- MoSnInCdO6 in R3, #146: r2SCAN+U mass per unit volume 7.14 g/cm3, E_hull (compound itself excluded from the hull) 37 meV atom⁻¹
- (0 0 1) Ti6K5Te12 surface in C2/m, #12: r2SCAN+rVV10 surface energy 0.35 J/m2
- Zn2TiMoN4 in Pc: r²SCAN enthalpy of formation -0.58 eV per atom
- Hf3CrN5 in C2/m, #12: r²SCAN enthalpy of formation -1.64 eV per atom
- CrGe4 in I4/mmm, #139: r²SCAN enthalpy of formation 0.15 eV per atom
- Ba3Sc2P4 in I41/acd: r²SCAN net magnetization 0.00 μB/atom
- Al7Pd5Mn6 in P-62m, #189: r²SCAN enthalpy of formation -0.53 eV per atom
- Cu4SrO3 in Pmma, #51: r²SCAN maximum on-site magnetic moment 0.51 Bohr magnetons, magnetization 0.00 T, Fermi-level spin polarization magnitude 0.00 %, magnetic energy difference ΔE = E_other − E_FM (lowest-energy other order) -96 meV per magnetic atom
- GaCuCs4Te4 in P-1, #2: r2SCAN+rVV10 modulus of rigidity 5 GPa, modulus of elasticity in tension 14 GPa
- Pt2Mn3Se8 in C2/m, #12: r²SCAN net magnetization 1.00 μB/atom
- TcZrO4 in P-421m, #113: r²SCAN mass per unit volume 5.85 g/cm3, E_hull (compound itself excluded from the hull) 59 meV atom⁻¹, atomization energy per atom 6.53 eV per atom
- InCu3O3 in P2/c, #13: PET-MAD, harmonic, on a structure that the potential relaxed and DFT didn't MLIP-predicted lowest ω_opt(Γ) (< 0 if imaginary) 10 cm^-1, ω_max(Γ) (MLIP, no LO-TO splitting) 706 cm^-1, minimum phonon frequency over cell-doubling q-points with a machine-learned interatomic potential (negative values denote imaginary frequencies) 5 cm^-1, imaginary soft-mode frequency from an ML potential (most negative value, 0 if none) 0 cm^-1, maximum phonon frequency (machine-learning potential) 706 cm^-1, ⟨ω_ph⟩ (ML potential) 282 cm^-1
- TlAs in F-43m, #216: r2SCAN+rVV10 net magnetization 0.00 μB/atom
- Sn4CrNb in F222, #22: r²SCAN computed bandgap 0.00 eV
- Nb2CS in Pmmn, #59: the learned potential PET-MAD, at its own relaxed structure and not DFT's volume V after geometry optimisation with a machine-learned force field 14.12 A^3/atom, formation energy from a machine learning potential at its own optimized geometries -0.864 eV per atom, formation energy with respect to competing phases, with relaxations and energies from the same ML interatomic potential 95 meV atom⁻¹
- FeMnBiBaO5 in P4/nmm, #129: r²SCAN mass per unit volume 7.33 g/cm3, atomization energy per atom 4.89 eV per atom
- Mo2ZnO7 in R-3, #148: r²SCAN V/N 18.4 A^3/atom
- Sc2TiMnRh2 in P-3m1: r²SCAN V/N 16.4 A^3/atom
- VAl2O4 in P4122, #91: r2SCAN+U mass per unit volume 4.19 g/cm3
- Sn8Ir6Fe4Ta7Ti in P-4m2, #115: PBEsol mass per unit volume 13.09 g/cm3, E_hull (compound itself excluded from the hull) 41 meV atom⁻¹, density of states at the Fermi energy 0.10 per eV per atom
- TiSrTeO5 in P4/mmm, #123: r²SCAN net magnetization 0.00 μB/atom
- AgMo(PO4)F2 in P-1: r2SCAN+rVV10 V/N 14.0 A^3/atom
- Pt3Si in Pnma, #62: r²SCAN enthalpy of formation -0.53 eV per atom [experiment: Pt3Si (phase not stated): formation enthalpy -210.9 kJ/mol]
- ScGe3As5 in P21/m, #11: r2SCAN+rVV10 net magnetization 0.00 μB/atom
- AgNaSiF6 in Pnma, #62: r²SCAN computed smallest valence-to-conduction band separation at the same k-point 3.95 eV
- CoLi2P4O12 in Pnma, #62: HSE06 computed bandgap 5.02 eV
- Bi4GaZn3Y in Pm, #6: r2SCAN+rVV10 computed bandgap 0.00 eV
- CrBaS3 in P212121, #19: r²SCAN mass per unit volume 3.48 g/cm3, E_hull (compound itself excluded from the hull) 143 meV atom⁻¹, atomization energy per atom 4.26 eV per atom
- LaNi2Au3Sb4 in Cm: r2SCAN+rVV10 V/N 21.0 A^3/atom
- delafossite CuTaN2 in R-3m: B3LYP V/N 12.8 A^3/atom [experiment: volume 12.38 Å³/atom (293 K, diffraction)]
- Co2Al3 in I4/mmm: r²SCAN (remark: the magnetic order is undecided) maximum on-site magnetic moment 0.85 Bohr magnetons, magnetization 0.00 T, Fermi-level spin polarization magnitude 0.00 %, magnetic energy difference ΔE = E_other − E_FM (lowest-energy other order) 0.0 meV per magnetic atom
- MnMgLi4N4 in Pmmn, #59: r2SCANh maximum on-site magnetic moment 0.87 Bohr magnetons, magnetization 0.00 T, magnetic energy difference ΔE = E_other − E_FM (lowest-energy other order) -3 meV per magnetic atom